First-principles data

1. Zr3Ti2N5 in C2/m, W substituting for Zr (site 1 of 2), 1 in 15: HSE06 hybrid DFT DOS within ~0.4 eV of EF 0.301 states/eV per atom
2. ScCo6Ge6 (scandium cobalt germanide) in P6/mmm, (10-11) facet, 11.3 Å film: r2SCAN meta-GGA surface energy per unit area 1.7 J/m^2
3. Pd14AuBi intermetallic in P4/mmm, neutral point defect v_Pd (site 1 of 5), 32-atom cell, from the pure elements: PET-OMat-S (machine-learned potential) formation energy 1.0 eV
4. cation-ordered rock-salt lithium orthoniobate, point defect Mo_Nb, 1 in 4: DFT-LDA (remark: doubtful: it includes the strain energy of another functional's geometry) substitution energy E_sub 3.4 eV
5. InAl2P3 in Cc: evGW@r2SCAN calculated energy gap 2.5 eV
6. Mn6Co5Ga intermetallic in Cmmm, (010) facet, 18.1 Å film: DFT (PBEsol) WF 4.8 eV
7. ordered ZrPdCuGa0.5Al0.25In0.25 in I-42m: SevenNet-l3i5 (machine-learned potential) bulk modulus B0 125 GPa
8. ZrIrAl2 in Cmcm: SevenNet-l3i5 (machine-learned potential) Hill-averaged shear modulus GH 21.49 GPa, isotropic Young's modulus in the Voigt–Reuss–Hill (VRH) scheme 61.34 GPa, highest zone-center phonon frequency of the computed cell 344.4 cm⁻¹, Poisson's ratio (Hill) 0.427, polycrystalline P-wave velocity 4.533 km/s, transverse elastic wave velocity in the polycrystal 1.620 km/s
9. Ti4SnC2P in P-6m2, point defect W_Ti (site 2 of 2), 1 in 16: DFT (PBEsol) substitution energy E_sub 1.4 eV
10. tungsten mononitride (WN) in Pm-3m: DFT (PBEsol) V/N 11 Å^3/atom [measured: WN (P-6m2): volume = 10.23 Å³/atom (diffraction)]
11. ordered ZnS0.5Se0.25Te0.25 in P-4m2, point defect O_S, 1 in 8: r2SCAN meta-GGA substitution energy E_sub -0.2 eV
12. Co3Ga2Al2 in R-3m, (0001) surface, 12.8 Å film: HISS calculated energy gap 0.0 eV
13. antifluorite sodium selenide, point defect P_Se, 1 in 8: BLYP net spin magnetic moment per cell 1 Bohr magnetons, maximum atom-resolved spin moment 0.684 Bohr magnetons
14. FePt2Ni6 in C2/m, (001) surface, 21.6 Å film: r2SCAN meta-GGA average distance from each atom to its closest neighbor 2.459 Å, z_max − z_min of the slab's atomic positions 20.69 Å, shortest interatomic contact 2.428 Å
15. ordered Ga0.2Al0.8P0.4As0.6 (100) surface in I-4m2, 5.9 Å film: r2SCAN meta-GGA conduction band minimum below the vacuum level 5.0 eV
16. La2Co3PtAs4 (lanthanum cobalt platinum arsenide) in P-4m2, neutral point defect v_As (site 3 of 3), 30-atom cell: r2SCAN meta-GGA DOS within ~0.4 eV of EF 0.498 states/eV per atom, spin polarization ratio near the Fermi energy -5.81 %, net spin magnetic moment per cell 4.921 Bohr magnetons, maximum atom-resolved spin moment 1.873 Bohr magnetons
17. HfPd2Te6 in P-3m1, Mo substituting for Pd, 1 in 8: TM DOS within ~0.4 eV of EF 0.464 states/eV per atom
18. MgScSe2 (magnesium scandium selenide) in P-3m1, neutral point defect Sc_i, 36-atom cell, from the pure elements: PET-OMAD-S (machine-learned potential) formation energy 3.3 eV
19. Zr4GaSi (zirconium gallium silicide) in I422: mBEEF DOS within ~0.4 eV of EF 0.822 states/eV per atom
20. IrRhZnGa intermetallic in F-43m, (110) facet, 6.3 Å film: r2SCAN meta-GGA DOS within ~0.2 eV of EF 0.502 states/eV per atom
21. CaCuPtO4 in Imma, neutral Pt vacancy, 28-atom cell: DFT (PBEsol) (remark: doubtful: the moment doesn't fit the electron count, so bands are partly filled on this k-mesh) net spin magnetic moment per cell 1.17 Bohr magnetons, maximum atom-resolved spin moment 0.155 Bohr magnetons
22. Ta3Nb2CrC6 (tantalum niobium chromium carbide) in P3m1, neutral point defect Cr_Ta (site 2 of 3), 48-atom cell: HSE12 DOS within ~0.4 eV of EF 0.213 states/eV per atom, spin polarization ratio near the Fermi energy -8.07 %, net spin magnetic moment per cell 13 Bohr magnetons, maximum atom-resolved spin moment 2.640 Bohr magnetons
23. digallium pentatelluride (Ga2Te5) in I4/m, substitutional vanadium impurity at the tellurium site (3-fold site), 1 in 20: HSE06 hybrid DFT a 8.012 Å, lattice parameter c 6.873 Å, average distance from the dopant site to its 2 nearest neighbors 2.767 Å, atomic volume change ΔΩ/Ω0 -3.473 %
24. Ra2LaOsO6 (radium lanthanum osmium oxide) in Fm-3m, (110) facet, 12.2 Å film: r2SCAN meta-GGA (remark: not the ground state) net spin moment 0.3 μB/atom